At the r2SCAN level, orthorhombic Sm3SbO7 (Cmcm) shows a volume per atom of 14 Å³ per atom.

At the r2SCAN level, orthorhombic Th2La (Immm) shows a volume per atom of 33 Å³ per atom.

According to r2SCAN, monoclinic TaBiBa2O6 has a volume per atom of 16 Å³ per atom.

According to rev-vdW-DF2, monoclinic S2Cl4I2 (C2/m) has a volume per atom of 31 Å³ per atom.

According to r2SCAN, CsTaO2F2 (P-62m) has a volume per atom of 18 Å³ per atom.

Experimentally, NbTe4 (P4/mcc) has a volume of 28.88 Å³/atom (diffraction). At the r²SCAN+rVV10 level, NbTe4 (P4/mcc) shows a volume per atom of 29 Å³ per atom.

According to r2SCAN, tetragonal CuRhH2 (P4/mmm) has a volume per atom of 8 Å³ per atom.

According to r2SCAN, tetragonal Sn2Li (P4/mmm) has a volume per atom of 23 Å³ per atom.

Experimentally, PbI2 (R-3m) has a volume of 41.84 Å³/atom (diffraction). At the r²SCAN+rVV10 level, orthorhombic lead(II) iodide (Pmma) shows a volume per atom of 44 Å³ per atom.

When TiSe (P63/mmc) is measured, the volume is 17.06 Å³/atom (diffraction). At the r2SCAN level, TiSe (P-6m2) shows a volume per atom of 17 Å³ per atom.

In the lab, Cs2NaInF6 (Fm-3m) shows a volume of 17.65 Å³/atom (diffraction). At the HSE06 level, Cs2NaInF6 (Fm-3m) shows a volume per atom of 18 Å³ per atom.

According to r²SCAN+rVV10, K2YbH2F2 (I4/mmm) has a volume per atom of 20 Å³ per atom.

According to r2SCAN, rhombohedral LiSbS2 (R-3m) has a volume per atom of 20 Å³ per atom.

Experiment gives HBO2 (P21/c) a volume of 8.87 Å³/atom (diffraction). At the PBEsol level, orthorhombic metaboric acid (P212121) shows a volume per atom of 7 Å³ per atom.

According to PBEsol, Li3BaHg2 (P6/mmm) has a volume per atom of 24 Å³ per atom.

At the optB86b-vdW level, orthorhombic InNaBr2 (Cmcm) shows a volume per atom of 30 Å³ per atom.

According to HSE06+D3, monoclinic LiPS2 (C2/c) has a volume per atom of 19 Å³ per atom.

According to rev-vdW-DF2, orthorhombic ReNa2NCl4 (Imm2) has a volume per atom of 24 Å³ per atom.

At the HSE06 level, orthorhombic TiHfKN3 (Cmcm) shows a volume per atom of 14 Å³ per atom.

At the r2SCAN level, tetragonal Zn4AuPt3 (I4/mmm) shows a volume per atom of 14 Å³ per atom.

According to r2SCAN, hexagonal In2Lu (P6/mmm) has a volume per atom of 24 Å³ per atom.

At the r²SCAN+D4 level, hexagonal MoW3Se4S4 (P-6m2) shows a volume per atom of 19 Å³ per atom.

In the lab, InKRb2F6 (Fm-3m) shows a volume of 18.78 Å³/atom (298 K, diffraction). At the HSE06 level, elpasolite InKRb2F6 shows a volume per atom of 20 Å³ per atom.

At the r²SCAN+rVV10 level, LiBeB2N3 (Cmcm) shows a volume per atom of 9 Å³ per atom.